DFT results

Formula & Space group & Theory & Result & experiment \\
\hline
C40 CrSi2 & P6222 & revPBE+D3 & unit cell dimension a 4.317 Å; lattice parameter c 6.253 Å & a = 4.428, c = 6.369 Å (hexagonal C40) \\
full-Heusler Co2VGa & - & B3LYP & unit cell dimension a 5.805 Å & a = 5.779 Å \\
zircon-type HoPO4 & - & rev-vdW-DF2 & unit cell dimension a 6.877 Å; lattice parameter c 6.025 Å & a = 6.891, c = 6.031 Å (zircon) \\
CaMg2Bi2 & P-3m1, No. 164 & PBE0 & unit cell dimension a 4.754 Å; lattice parameter c 7.697 Å & a = 4.733, c = 7.678 Å (CaAl2Si2 type, trigonal, 300 K, neutron powder diffraction) \\
CsCuZrS3 & Cmcm, No. 63 & DFT-HSE06 & unit cell dimension a 3.792 Å; b lattice parameter 15.547 Å; lattice parameter c 9.845 Å & a = 3.781 Å (single crystal, 293 K, single-crystal X-ray diffraction, on the paper's own axes) \\
cotunnite-type CaH2 & - & HSEsol & unit cell dimension a 5.834 Å; b lattice parameter 3.534 Å; lattice parameter c 6.698 Å & a = 5.995, b = 3.598, c = 6.806 Å (293 K, diffraction, on the paper's own axes) \\
portlandite Ca(OH)2 & - & optB86b-vdW & unit cell dimension a 3.578 Å; lattice parameter c 4.807 Å & a = 3.592, c = 4.921 Å (trigonal portlandite, powder XRD) \\
Cs2CdGe3Se8 & P212121, No. 19 & DFT (LDA) & unit cell dimension a 7.562 Å; b lattice parameter 12.070 Å; lattice parameter c 17.496 Å & a = 7.705, b = 12.682, c = 17.821 Å (293 K, diffraction, on the paper's own axes) \\
Pd2Al & Pnma, No. 62 & r2SCANh & unit cell dimension a 5.411 Å; b lattice parameter 4.056 Å; lattice parameter c 7.787 Å & - \\
YbIn3 & Pm-3m, No. 221 & RPBE & unit cell dimension a 4.745 Å & a = 4.611 Å (diffraction) \\
NaYbS2 & R-3m, No. 166 & vdW-DF2 & unit cell dimension a 4.045 Å; lattice parameter c 19.988 Å & a = 3.91, c = 20 Å (diffraction) \\
ZrSe3 & P21/m & DFT (LDA) & unit cell dimension a 5.274 Å; b lattice parameter 3.683 Å; lattice parameter c 9.257 Å; unit cell parameter beta 96.96 degrees & a = 5.411, b = 3.749, c = 9.44 Å (on the paper's own axes) \\
In(OH)3 & R-3, No. 148 & SCAN & unit cell dimension a 11.280 Å; lattice parameter c 6.833 Å & - \\
Y2Mo4O15 & P21/c & DFT-r2SCAN & unit cell dimension a 6.817 Å; b lattice parameter 9.608 Å; lattice parameter c 10.579 Å; unit cell parameter beta 105.32 degrees & a = 6.811, b = 9.583, c = 10.512 Å (monoclinic, single crystal, 293 K, single-crystal X-ray diffraction, on the paper's own axes) \\
wurtzite BeO & P63mc, No. 186 & BEEF-vdW & unit cell dimension a 2.724 Å; lattice parameter c 4.423 Å & a = 2.7, c = 4.38 Å (wurtzite) \\
Na3VB6O13 & P212121, No. 19 & DFT-PBEsol & unit cell dimension a 7.678 Å; b lattice parameter 10.229 Å; lattice parameter c 12.573 Å & a = 7.736, b = 10.188, c = 12.57 Å (273 K, diffraction, on the paper's own axes) \\